DFT results

Pt2Si (P-62m), -4.5% biaxial strain in the (0001) plane by DFT-LDA -> calculated band gap E_g 0.00 eV
PAs (R3m, No. 160) by DFT-LDA (remark: doubtful: it relaxed to a cell whose proportions differ from the given one's by over 8%) -> D(E) averaged from about 0.2 eV below to about 0.2 eV above E_F 0.085 states/eV per atom
tetragonal WSi2 (I4/mmm, No. 139), uniaxial strain ε = -2% along [001] by LDA (VWN) -> D(E) averaged from about 0.2 eV below to about 0.2 eV above E_F 0.079 states/eV per atom
α-Bi2O3 (P21/c), +3% biaxial strain in the (010) plane by DFT (r2SCAN) -> distance from O to its farthest first-shell neighbor 2.679 Å, relative change in the (010) interplanar spacing -2.955 %
cubic CsSnI3 (Pm-3m) by DFT (PBE) -> Hill shear modulus 7.23 GPa, E_Hill 18.74 GPa, C11 36.02 GPa, C12 5.05 GPa, C44 4.09 GPa
KBiSn2O6 (Amm2, No. 38), uniaxial strain ε = -1% along [010] by DFT (PBE) -> atomic volume 14.2 Å³ per atom
α-GeSe (Pnma), -1.5% uniaxial strain along [001] by rev-vdW-DF2 -> unit-cell edge length a 11.11 Å, b 3.924 Å, lattice parameter c 4.305 Å, D_calc 5.367 g/cc, avg. NN distance r_NN 2.580 Å, minimum first-shell distance around Ge 2.580 Å [expt.: GeSe (Pnma): a = 10.818, b = 3.833, c = 4.388 Å (powder XRD, on the paper's own axes); unstrained GeSe (orthorhombic, Pnma): density 5.52 g/cm³]
Mg2GaAl3O8 (C2/m, No. 12), -0.8% isotropic strain within the (100) plane by DFT (PBE) -> unit-cell edge length a 10.03 Å, b 5.711 Å, lattice parameter c 5.795 Å, D_calc 3.994 g/cc, avg. NN distance r_NN 1.862 Å, minimum first-shell distance around Ga 1.974 Å
cubic WO3 by PET-OMAD-S (machine-learned potential) -> atomic volume 13.8 Å³ per atom [expt.: WO3 (P21/c): volume 13.22 Å³/atom (diffraction)]
TlO4Cl (F-43m, No. 216), biaxially strained by +3% in the (001) plane, cell otherwise fixed by DFT-LDA -> strain energy per atom 5.539 meV/atom, mean biaxial stress (tension positive) 1.630 GPa
PbSb2O6-type SrSb2O6 (P-31m) by DFT (PBEsol) -> hole effective mass (harmonic mean over directions) 3.617 m_e
CdFeO2 (P4/mmm, No. 123) by SevenNet-l3i5 (machine-learned potential) -> C44 16.02 GPa, ν_VRH 0.372, aggregate compressional wave velocity V_P 5.274 km s⁻¹, transverse elastic wave velocity in the polycrystal 2.377 km s⁻¹, Debye temperature from elastic constants 344.3 K
10H-SiC (P3m1, No. 156), under 15 GPa pressure by DFT (r2SCAN) -> electron effective mass m* 0.46 m_e [expt.: SiC (alpha, wurtzite, P63mc) at ambient pressure: electron mass 0.6 m_e (300 K)]
Sc2GaN3 (I4/mmm, No. 139) by DFT (PBEsol) -> ΔE_f -1.40 eV/atom
GeSc2Te4, ultrathin sheet by DFT (PBEsol) -> valence band maximum below the vacuum level 5.29 eV
Sn2CdO3 (Cmme, No. 67) by DFT-LDA -> atomic volume 16.4 Å³ per atom
ZrAlB4 (Pmmm) by PET-MAD-S 1.6 (machine-learned potential) -> ΔE_f -0.49 eV/atom
Ge2SbAlS5 (P3m1, No. 156), under 1 GPa pressure by HSEsol -> calculated band gap E_g 0.53 eV
GeSiC2 (R3m, No. 160) by hybrid DFT (HSE06) -> calculated band gap E_g 1.12 eV
MgHg5Se3Te3 (P3m1), on the lattice of MgCd5Se3Te3 by DFT (PBEsol) -> calculated band gap E_g 0.00 eV
Cd5Pb3Te8 (Cm, No. 8) by PET-MAD-S 1.6 (machine-learned potential) -> bulk modulus K 26 GPa
InSbSeTe2, ultrathin sheet by revPBE (remark: doubtful) -> hole effective mass (harmonic mean over directions) 0.428 m_e
Mg5ZnO6 (Cmmm, No. 65) by DFT (PBEsol) (remark: without LO-TO splitting) -> ω_max(Γ) 562 cm-1
TaSiC2 (P3m1, No. 156) by SevenNet-0 (machine-learned potential) -> Hill shear modulus 67.95 GPa, E_Hill 183.3 GPa, C11 314.4 GPa, C12 151.2 GPa, C13 154.4 GPa, C33 276.4 GPa
SrTaP2Cl (Ima2, No. 46), +3.6% isotropic strain within the (001) plane by PET-OMAD-S (machine-learned potential) -> atomic volume 23.2 Å³ per atom
MoMn6Co (P-6m2) by DFT (PBE) -> D(E) averaged from about 0.2 eV below to about 0.2 eV above E_F 1.338 states/eV per atom
NaRhO2 (R-3m, No. 166), with the lattice vectors of AgRhO2 by WC (remark: doubtful: so small a gap may close between the k-points) -> calculated band gap E_g 0.06 eV [expt.: unstrained NaRhO2 (R-3m): band gap 1.8 eV (298 K, UV-vis diffuse reflectance)]
K2Cr8O17 (C2/m, No. 12) by PBE+U -> atomic volume 13.0 Å³ per atom
Ga6AlAs3Sb4 (R3m) by PBE+D3(BJ) -> D(E) averaged from about 0.4 eV below to about 0.4 eV above E_F 0.053 states/eV per atom
Ge3Si7 (R3m, No. 160) by DFT (r2SCAN) -> D_calc 3.303 g/cc, avg. NN distance r_NN 2.371 Å, unit-cell edge length a 3.892 Å, lattice parameter c 47.65 Å, mean Ge-site bond distance (CN = 4) 2.393 Å
ThNi2 (P6/mmm) by DFT-LDA -> calculated band gap E_g 0.00 eV
FeB-type TiSi (Pnma) by DFT (PBEsol) -> atomic volume 15.1 Å³ per atom